First-principles data

Ag2CdGeTe2S2 in C2 / DFT (r2SCAN) / cell volume per atom: 27 Å3/atom
Ag16In8Al7BSe32 in I-4 / HSEsol / cell volume per atom: 25 Å3/atom
LaZrPd6 in P4/mmm / DFT (r2SCAN) / cell volume per atom: 17 Å3/atom
Hf4In2CN in P-3m1 / DFT (r2SCAN) / cell volume per atom: 17 Å3/atom
Na4Ge2Si3O12 in R-3c / DFT (r2SCAN) / cell volume per atom: 11 Å3/atom
pyrochlore Gd2Hf2O7 / DFT (r2SCAN) / cell volume per atom: 13 Å3/atom
Nb15VN20 in Cm / DFT (LDA) / cell volume per atom: 11 Å3/atom
K3Ag4Te4 in Pbam / r²SCAN+rVV10 / cell volume per atom: 31 Å3/atom
ScCuSn in P63mc / DFT (r2SCAN) / cell volume per atom: 19 Å3/atom
NpSe2Br2 in P-1 / r²SCAN+rVV10 / cell volume per atom: 31 Å3/atom
FeNi3Be2 in P4/mmm / DFT (r2SCAN) / cell volume per atom: 10 Å3/atom
Hf3GeO8 in I-42m / DFT (r2SCAN) / cell volume per atom: 11 Å3/atom
Hg8Cd3PtTe8S4 in Cm / r²SCAN+rVV10 / cell volume per atom: 30 Å3/atom
HfMn6Ga2Sn4 in P6/mmm / DFT (r2SCAN) / cell volume per atom: 18 Å3/atom
Os3Te8 in R-3 / DFT (r2SCAN) / cell volume per atom: 25 Å3/atom
NdFeO3 perovskite / r²SCANh / cell volume per atom: 12 Å3/atom [observed: volume 11.82 Å³/atom (293 K, diffraction)]
Ti3Al in P63/mmc / DFT-PBEsol / cell volume per atom: 16 Å3/atom [observed: volume 16.72 Å³/atom (300 K, diffraction)]
LaAl2Si2 in P-3m1 / r²SCAN+rVV10 / cell volume per atom: 22 Å3/atom
Rh5Pt in Cmmm / DFT (r2SCAN) / cell volume per atom: 14 Å3/atom
Ca8Ge7AsO24 in P-1 / r²SCANh / cell volume per atom: 10 Å3/atom
Bi2S3 in Pnma / HSE06+D3 / cell volume per atom: 24 Å3/atom [observed: volume 24.91 Å³/atom (diffraction)]
LaZrSbO6 in P312 / DFT (r2SCAN) / cell volume per atom: 15 Å3/atom
LiCoN in Pnma / DFT (r2SCAN) / cell volume per atom: 10 Å3/atom
NaCa4B3N6 in Im-3m / DFT (r2SCAN) / cell volume per atom: 13 Å3/atom